Calculated properties

According to DFT-LDA, a 2D slab of GaI3 (on the lattice of InI3) has a calculated lowest direct band-gap energy E_dir of 1.600 eV.

According to rVV10, AgNO2 (Imm2, orthorhombic) (+1.2% uniaxial strain along [100]) has a cell volume per atom of 13.7 Å3/atom. Measurements on unstrained AgNO2 (Imm2) find a volume of 14.10 Å³/atom (diffraction).

At the DFT (PBE) level, FeAg7As4 (C2/c, monoclinic) shows a net magnetic moment μ of 0.26 μB/atom.

According to TPSS, PtIrSi2 (Pmn21, orthorhombic) has a DOS near E_F (about ±0.2 eV) of 0.130 states/eV per atom.

According to MACE-MPA-0 (machine-learned potential), FePdNi (Imm2, orthorhombic) has a bulk modulus K of 172 GPa.

At the DFT (PBE) level, CuAu-I ordered InGaAs2 (P-4m2) shows a cell volume per atom of 26.6 Å3/atom.

At the optB88-vdW level, Ag3Cu2NiSn2 (Amm2) shows a DOS near E_F (about ±0.2 eV) of 0.426 states/eV per atom.

At the r2SCAN meta-GGA level, Ga4NAs3 (P3m1, trigonal) shows a DOS near E_F (about ±0.2 eV) of 0.060 states/eV per atom.

At the PBE+D3(BJ) level, ZnSn3O4 (I4mm) (-1% uniaxial strain along [001]) shows a mean transverse strain ε_trans of 0.062 %.

According to r2SCAN+D3(BJ), GeSn2N4 (P21/m, monoclinic) (+3.6% shear strain between [100] and [010]) has a total energy per atom referenced to zero strain of 2.149 meV atom⁻¹ and a shear stress τ of 1.270 GPa.

According to DFT (PBE), a 2D slab of WSeTe (+1% biaxial strain in its plane) has a m_e* of 0.35 m₀.

At the HSE03 level, NaCl-type SrTe shows a calculated band gap E_g of 2.21 eV. In experiments on SrTe (Fm-3m), the smallest direct gap is 3.6 eV (optical spectroscopy).

According to MACE-MPA-0 (machine-learned potential), NbW3C4 (Imm2) (+3% biaxial strain in the (100) plane, other dimensions held) has a total energy per atom referenced to zero strain of 58.43 meV atom⁻¹ and a mean biaxial stress (tension positive) of 27.28 GPa.

At the PBE+U level, Gd5In2Bi6 (P2/m, monoclinic) shows a largest atomic spin magnetic moment of 7.000 Bohr magnetons.

According to DFT-LDA, 4H-SiC (+2% biaxial strain in the (0001) plane, other dimensions held) has a calculated band gap E_g of 2.18 eV. In experiments on unstrained SiC (4H, P63mc), the band gap is 3.2 eV (scanning tunnelling spectroscopy).

At the PBE+D3(BJ) level, W2MoReS8 (P3m1, trigonal) (-1.6% biaxial strain in the (0001) plane) shows a strain component in the direction normal to (0001) of 0.938 %.

According to PET-OMat-S (machine-learned potential), In2BSbAs2 (Imm2, orthorhombic) has a VRH shear modulus G of 32.58 GPa, an E_VRH of 82.06 GPa, a Poisson's ratio (Voigt–Reuss–Hill average) of 0.260, an empirically estimated Vickers hardness of 4.919 GPa, a longitudinal sound velocity v_l (polycrystalline) of 4.233 km s⁻¹ and a transverse wave speed c_T in a polycrystalline solid of 2.412 km s⁻¹.

At the DFT (PBE) level, Ti2N2O (Cmc21, orthorhombic) (+1% uniaxial strain along [100]) shows a calculated lowest direct band-gap energy E_dir of 2.094 eV.

According to r2SCAN meta-GGA, WSTe (Pm, monoclinic) (-3% uniaxial strain along [010], other dimensions held) has a DOS near E_F (about ±0.4 eV) of 0.259 states/eV per atom.

According to DFT (PBEsol), PtPdSi2 (Pmc21) (+1% biaxial strain in the (001) plane) has a DOS near E_F (about ±0.2 eV) of 0.244 states/eV per atom, a total energy per atom referenced to zero strain of 2.619 meV atom⁻¹ and a mean biaxial stress (tension positive) of 2.960 GPa.

At the r2SCAN meta-GGA level, Sc2S2Se (I-4m2, tetragonal) (at 1.5 GPa) shows a calculated band gap E_g of 0.66 eV.

At the DFT (PBEsol) level, Ir2TlSi2 (P-3m1, trigonal) shows a DOS at the Fermi level of 0.275 states/eV per atom.

According to GFN1-xTB (tight binding), AlB5N3P3 (Cm, monoclinic) (-1.6% biaxial strain in the (001) plane) (remark: doubtful) has a hole conductivity effective mass (directional harmonic mean) of 0.502 m₀.

According to SevenNet-l3i5 (machine-learned potential), RbLaSn2O6 (P4/mmm, tetragonal) has a bulk modulus K of 145 GPa.

According to PET-OMat-S (machine-learned potential), a sheet of CdBrI (-0.8% biaxial strain in its plane) has a total energy per atom referenced to zero strain of 0.688 meV atom⁻¹ and a mean in-plane stress (σ_xx + σ_yy)/2 (negative in compression) of -0.273 N/m.

According to HSE06@PBE, Ba3Zr2HfO9 (P-3m1, trigonal) has a calculated lowest direct band-gap energy E_dir of 5.334 eV.

According to DFT (PBE), In2Sc4AlN7 (Imm2, orthorhombic) has a cell volume per atom of 11.6 Å3/atom.

According to PET-OMat-S (machine-learned potential), Ag5NiSn2 (Pmmn, orthorhombic) (-0.8% biaxial strain in the (100) plane) has a cell volume per atom of 18.2 Å3/atom.

At the DFT (PBEsol) level, luzonite-type In0.25Ga0.75As (+2.4% biaxial strain in the (001) plane) (remark: doubtful) shows a total energy per atom referenced to zero strain of 7.815 meV atom⁻¹.

According to PET-OMat-S (machine-learned potential), LaBiFe2O6 (R3) (-1.6% biaxial strain in the (0001) plane) has a cell volume per atom of 12.5 Å3/atom.

At the PBE+SOC level, TaTi2PdSi4 (Pmmm, orthorhombic) shows a DOS near E_F (about ±0.2 eV) of 0.694 states/eV per atom.

At the r2SCAN meta-GGA level, LiBiSe3 (R-3c) shows a ΔE_f of -0.28 eV atom⁻¹.